Calculated properties

tetragonal Nb1 S5 Ta1 (I4mm) by DFT (PBEsol) => volume 34 Å³ per atom
Ge4SnS3Te2 (I4mm) by DFT-LDA => volume 23 Å³ per atom
rhombohedral Bi3 Sb1 Te6 (R3m), biaxial ε∥ = -0.8%, (0001) plane by PBE+D3 => volume 34 Å³ per atom
alpha-nickel monosulfide (P6_3/mmc) by PBE+D2 => volume 13 Å³ per atom [measured: volume 13.60 Å³/atom (diffraction)]